First-principles data

With DFT (r2SCAN), we obtain for CoGaNi6 in R-3m, no. 166 a volume per atom of 10.8 Å3/atom. With DFT (r2SCAN), we obtain for a (111)-oriented Ba2Ge surface in Fm-3m, no. 225 an ionization energy of 1.96 eV. Calculations on AlCo2LaO5 in P1, no. 1 with r2SCAN+U yield a mass density of 6.34 g cm⁻³ and a decomposition energy (negative if stable) of 51 meV atom⁻¹. Calculations on a (10-11)-oriented AlC3Ti4 surface in P63/mmc, no. 194 with DFT (r2SCAN) yield a surface formation energy of 2.32 J/m^2. With r2SCAN+rVV10, we obtain for PbTiSe3 in Pnma a volume per atom of 24.6 Å3/atom. Calculations on Co4Mn3Pt in P-6m2, no. 187 (no spin) with DFT (r2SCAN) yield a calculated bandgap of 0.00 eV. With DFT (r2SCAN), we obtain for AsGe2La2N5 in P21, no. 4 (no spin) a mass density of 5.97 g cm⁻³ and an E_coh per atom of 4.95 eV per atom. With r2SCAN+rVV10, we obtain for AlBF4S in P21/c, no. 14 a formation energy from the elements of -2.80 eV per atom. Calculations on BaCoZnAs2 in I-4m2 with DFT (PBEsol) yield a volume per atom of 20.1 Å3/atom. Calculations on GeAs2Se5 in R-3m (no spin) with r2SCAN+rVV10 yield a volume per atom of 22.9 Å3/atom. Calculations on CoF6Sb in R-3, no. 148 with r2SCAN+U+rVV10 yield a formation energy from the elements of -2.40 eV per atom. With DFT (r2SCAN), we obtain for C5CrHf4 in I4/m, no. 87 a bulk modulus B of 231 GPa. Calculations on MnNi2O6Ti in R3, no. 146 with r2SCAN+U yield a formation energy from the elements of -2.02 eV per atom. With hybrid DFT (HSE06), we obtain for Ir2O6V in P42/mnm, no. 136 a calculated smallest valence-to-conduction band separation at the same k-point of 0.32 eV. Calculations on O7P2Si in R-3, no. 148 with DFT (r2SCAN) yield a volume per atom of 11.6 Å3/atom. Experimentally, O7P2Si (P21/c) has a volume of 11.01 Å³/atom (diffraction). Calculations on FeO5RuSc in P2/m, no. 10 with r2SCAN+U yield a mass density of 4.87 g cm⁻³ and a decomposition energy (negative if stable) of 68 meV atom⁻¹. Calculations on Co3Ga3Zn in Ia-3d, no. 230 with DFT (r2SCAN) yield a formation energy from the elements of -0.12 eV per atom. With DFT (r2SCAN), we obtain for AsGaGe2 in R3m, no. 160 a net magnetic moment μ of 0.00 μB per atom. Calculations on InGeO in P2/m with DFT (r2SCAN) yield a formation energy from the elements of -1.02 eV per atom. With DFT (r2SCAN), we obtain for the (105) surface of TlZr2O2 in I4/mmm a work function φ of 3.84 eV. Calculations on O4Sc2Zn in R3m, no. 160 with the learned potential PET-MAD, at its own relaxed structure and not DFT's yield a mean atomic volume of the MLFF-optimized structure of 12.20 Å3/atom, a ML-potential energy of formation for structures optimised with the same potential of -3.144 eV per atom and a MLIP energy above competing phases (MLIP-relaxed structures) of 100 meV atom⁻¹. Calculations on P4Pt3 in Cc, no. 9 with r2SCAN+rVV10 yield a volume per atom of 15.7 Å3/atom. Calculations on a (100)-oriented HgTe surface in P42/mnm, no. 136 with r2SCAN+rVV10 yield an ionization energy of 5.16 eV. In experiments on HgTe (F-43m), the ionisation energy is 5.5 eV (photoelectric threshold). With r2SCAN+U, we obtain for Fe4GaO8Zn in R3m, no. 160 a volume per atom of 10.7 Å3/atom.